First-principles data

When In substituting for Ga (site 1 of 2) in Cu11Ga3 (Pm) (1 in 6) is calculated with PBEsol, the substitution energy is 0.66 eV.

We ran PBEsol on La3GaB (C2/m) and found that its computed band gap is 0.00 eV.

When a Bi substitutional on Ta (Bi_Ta) in Ta2WVS8 (P-6m2) (substitution level 1/6) is calculated with PBEsol (remark: doubtful: it includes the strain energy of another functional's geometry), the substitution energy is 5.60 eV.

We ran r²SCAN on a neutral In vacancy (VIn) (site 3 of 4) in In2GaSb3 (P3m1) (simulation box of 36 atoms) and found that its mean outward shift of the defect site's first shell of neighbours is -0.381 Å and its largest shift of a host atom is 0.407 Å.

When a thin (110)-oriented layer of ThAu2In (thickness ≈ 12 Å) is calculated with HSE06, the computed band gap is 0.00 eV.

When a Sn substitutional on Sb (SnSb) (4-fold site) in Sr2Ir4InSb3 (C222) (substitution level 1/9) is calculated with optB88-vdW, the density of states within about 0.4 eV of the Fermi level is 0.591 states/eV per atom.

When a thin (001)-oriented layer of Hf2IrPd (film thickness ~9 Å, plane indexed on the ordered lattice) is calculated with r²SCAN, the density of states within about 0.2 eV of the Fermi level is 0.633 states/eV per atom.

We ran HSE06 on the (10-10) surface of ReB2-type RuB2 (P63/mmc) (10.0 Å film) and found that its computed band gap is 0.00 eV. In the lab, bulk RuB2 (orthorhombic layered, puckered boron honeycomb, Pmmn) shows a band gap of 0 eV (metallic, no gap).

We ran r²SCAN on MgLa2ZrO6 (P21/c) (remark: doubtful) and found that its hole mass (harmonic mean over directions) is 1.849 m_e.

We ran r2SCAN+D3(BJ) on a two-dimensional crystal of TiCl2 (Fmm2) (layer count 3) and found that its ionization potential is 4.35 eV.

We ran PET-MAD-S 1.6 (machine-learned potential) on ScTi2Ru3 (P4/mmm) and found that its bulk modulus is 161 GPa.

When a (10-10)-oriented Ti2ZnN MAX phase surface (5.2 Å slab) is calculated with r²SCAN, the work function is 3.81 eV.

When a Bi substitutional on Te (BiTe) (site 3 of 3) in Nb2W2Se5Te3 (P1) (substitution level 1/6) is calculated with r2SCAN+D3(BJ), the lattice constant a is 3.406 Å, the lattice constant b is 5.958 Å, the lattice constant c is 13.98 Å, the mean distance from the doped site to its 3 nearest neighbours is 3.007 Å and the change in volume per atom is -0.674 %.

When RbSc5Te4Se4 (Cm) is calculated with SOGGA, the hole mass (harmonic mean over directions) is 0.258 m_e.

When a (100)-oriented PbSnSe2 surface (P4/nmm) (8.5 Å slab) is calculated with HSE06, the computed smallest direct gap is 1.268 eV.

We ran r²SCAN on a (10-11)-oriented Pt surface (P6_3/mmc) (8.6 Å slab) and found that its mean distance to the nearest neighbour is 2.682 Å, its distance between the film's outermost nuclei is 7.155 Å and its shortest distance between two atoms is 2.652 Å.